r2SCAN+rVV10 predicts that Cs4BeBiAs (P21/m) has a calculated energy gap of 1.07 eV.
HSE06 predicts that KBa3AgHgBi2 (Pmm2) (remark: without spin-orbit coupling) has a calculated energy gap of 0.15 eV.
GW (G₀W₀@r2SCAN) predicts that TiGeWO6 (Cc) (start: r²SCAN) has a calculated energy gap of 2.54 eV.
HSE06 gives PbHfCl6 (C2/c) a calculated energy gap of 4.39 eV.
HSE06 gives LaMgSiN3 (Cc) a calculated energy gap of 2.87 eV.
DD-r2SCANH with spin-orbit coupling predicts that K2Mg3Te4 (Pm) has a calculated energy gap of 3.85 eV.
DD-r2SCANH with spin-orbit coupling predicts that In2S3 (R-3c) has a calculated energy gap of 1.79 eV. Experimentally, In2S3 (beta, tetragonal, I41/amd) has a band gap of 2.0 eV (single crystal, optical absorption).
HSE06 predicts that SnMoO2S2 (P3m1) has a calculated energy gap of 1.67 eV.
HSE06 gives As4S4 (I-42m) a calculated energy gap of 2.16 eV. Measurements on As4S4 (realgar, P21/c) find a band gap of 2.5 eV.
HSE06 gives Sr3PbHf4Ge4O20 (C2) a calculated energy gap of 5.27 eV.
r2SCAN gives Lu2MoO6 (P321) a calculated energy gap of 2.49 eV.
HSE06 gives Os2IrB6 (Cmcm) a calculated energy gap of 0.00 eV.